Calculated properties

ordered Ga0.5Al0.5P (#160) / vdW-DF-cx / reciprocal of the direction-averaged inverse hole effective mass: 0.267 mₑ
Mo-W compound MoW2 (#139) / DFT-LDA / θD from elastic constants: 398.2 K
GaAlN2 (P4/mmm) / HSE06@PBE / computed smallest direct gap: 3.458 eV
delafossite CuInO2 / HSEsol / computed electronic band gap: 1.73 eV
Ba2ZnN2 (I4/mmm) / GGA-PBEsol / computed electronic band gap: 0.41 eV
AgCuAl (F-43m) / GGA-PBEsol / atomic volume: 16.5 A^3/atom
Hf2NbC2N (P3m1) / GGA-PBE / electronic density of states near the Fermi level (within about 0.2 eV): 0.264 states/eV per atom
yttrium aluminum nitride YAlN2 (#156) / GGA-PBEsol / computed smallest direct gap: 2.396 eV
hcp La (#194) / GGA-PBEsol / atomic volume: 34.5 A^3/atom; vs expt.: La (Fm-3m): volume 37.30 Å³/atom (diffraction)
ordered Sc0.5In0.5N (#156), +3.6% (0001) biaxial strain, out-of-plane dimension fixed / GGA-PBEsol / strain energy: 37.23 meV atom⁻¹ / mean in-plane normal stress in the tension-positive convention: 10.70 GPa
strontium boride SrB2 (#191) / GGA-PBE / atomic volume: 14.0 A^3/atom
rock-salt TaC (Fm-3m), at 7.5 GPa / GGA-PBEsol / stiffness matrix element C44: 188.5 GPa / Poisson's ratio (Hill): 0.235 / speed of sound (longitudinal, polycrystalline): 6.856 km s⁻¹ / vt (polycrystal): 4.037 km s⁻¹ / θD from elastic constants: 604.3 K; vs expt.: TaC (B1, Fm-3m) at ambient pressure: C44 153 GPa (single crystal, ultrasonics); TaC (Fm-3m) at ambient pressure: Poisson's ratio 0.24 (experiment of Brown et al. 1966); TaC (NaCl type, Fm-3m) at ambient pressure: Debye temperature 459 K (298 K, diffraction, X-ray Debye-Waller factors)
zinc blende InP, ε_biax = +1.5% in the (001) plane / GLLB-SC / computed electronic band gap: 1.23 eV; vs expt.: unstrained InP (cubic (-43m), F-43m): band gap 1.35 eV
ScCdGe (P63mc) / SevenNet-l3i5 (machine-learned potential) (remark: without LO-TO splitting) / ω_max(Γ): 188 cm^-1
Li-Mg-Pd-Cd compound LiMgPdCd (#216) / PET-OMAD-S (machine-learned potential) / atomic volume: 16.5 A^3/atom
CuAu-ordered GaP0.5As0.5, ε_biax = +2.25% in the (001) plane / PBE+D3 / computed smallest direct gap: 0.591 eV; vs expt.: GaP0.5As0.5 (alloy, F-43m): smallest direct gap 2.04 eV (polycrystal, 1e+17 carriers per cm³, 300 K, electroreflectance)
2H-S2Sn (#164), at 6 gigapascals / DFT-LDA (remark: without LO-TO splitting) / ω_max(Γ): 339 cm^-1; vs expt.: S2Sn (P-3m1) at ambient pressure: highest zone-centre phonon 339 cm⁻¹ (single crystal, room-temperature far-infrared reflectivity)
Nb-Co-Al compound NbCo2Al (#123) / SevenNet-0 (machine-learned potential) / lowest zone-center optical phonon frequency (negative if imaginary): 84.66 cm^-1
Al-Ag compound AlAg (#166) / GGA-PBEsol / resistivity–mean free path product in the basal plane: 7.421 10⁻¹⁶ Ω m² / ρ0 × λ (∥ c): 11.79 10⁻¹⁶ Ω m²
ordered Cd0.5Zn0.5Se (#160) / DFT-LDA / computed electronic band gap: 0.58 eV; vs expt.: Cd0.5Zn0.5Se (alloy, F-43m): band gap 2.1 eV (experimental value quoted from Adachi's 2009 compilation)
ordered Mg0.5Zn0.5Se (#160) / GGA-PBEsol (remark: without LO-TO splitting) / ω_max(Γ): 293 cm^-1
NaCl-type PSc / GGA-PBEsol / calculated density: 3.477 g/cm^3 / mean NN distance: 2.627 Å / unit cell dimension a: 5.254 Å / average distance from the P site to its 6 nearest neighbors: 2.627 Å; vs expt.: density 3.28 g/cm³ (X-ray), a = 5.312 Å (NaCl type)
beta-AlLi, ε_[110] = +1%, uniaxial / GGA-PBEsol / electron-phonon interaction constant lambda: 0.270 / electronic mean free path at T = 300 K: 12.29 nm
delta-AuSn / r²SCAN / lowest zone-center optical phonon frequency (negative if imaginary): 48.94 cm^-1 / basal-plane resistivity due to electron-phonon scattering at 300 K: 10.91 μΩ·cm / phonon-limited resistivity along the c axis at 300 K: 15.11 μΩ·cm / electron-phonon interaction constant lambda: 0.547 / electronic mean free path at T = 300 K: 9.668 nm; vs expt.: resistivity 11.1 μΩ cm (298 K)
MoSi2-type PdTi2, ε_biax = +1.5% in the (001) plane / GGA-PBEsol (remark: without LO-TO splitting) / ω_max(Γ): 313 cm^-1
ordered Cd0.5Zn0.5Te (#160) / GGA-PBEsol / bulk modulus K: 45 GPa
CdMg2Bi2 (P-3m1) / PET-MAD-S 1.6 (machine-learned potential) / enthalpy of formation: -0.16 eV/atom
C2SiTi (#115), ε_biax = -2.4% in the (110) plane / GGA-PBEsol / strain perpendicular to the (110) plane: 3.170 %
Cr3Si-type Mo3Si, same cell size and shape as Mo3Ge / DFT-LDA / electronic density of states near the Fermi level (within about 0.2 eV): 0.500 states/eV per atom
Pt (Fm-3m), at 10 GPa / r²SCAN / electron-phonon interaction constant lambda: 0.604 / electronic mean free path at T = 300 K: 6.016 nm; vs expt.: Pt (Fm-3m) at ambient pressure: electron–phonon coupling constant 0.6 (empirical, from tunnelling, Tc and specific heat)
Ta-Mo compound TaMo2 (#164) / GGA-PBE / enthalpy of formation: -0.11 eV/atom
TiAl (P4/mmm), 3 + 3 superlattice / GGA-PBEsol / ρ0 × λ (∥ c): 15.07 10⁻¹⁶ Ω m²